DFT results

MACE-MPA-0+D3(BJ) (machine-learned potential) predicts that Hf₃GeO₈ (space group Cmmm) has an average volume per atom of 12 Å^3/atom.

DFT-PBEsol predicts that LaLuCO (space group R3m) has an average volume per atom of 16 Å^3/atom.

PBE+D3(BJ) gives PtS₂ (platinum disulphide) (space group P3̄m1) (remark: without LO-TO splitting) an ω_max(Γ) of 332 cm-1. In the lab, PtS2 (P-3m1) shows a highest zone-centre phonon of 343 cm⁻¹ (film, Raman).

SevenNet-0 (machine-learned potential) gives Hf₂ZrCN₂ (space group C2) (-1.2% biaxial strain in the (001) plane) an energy relative to the unstrained structure of 4.197 meV per atom and a mean in-plane stress σ_∥ (positive = tensile) of -4.660 GPa.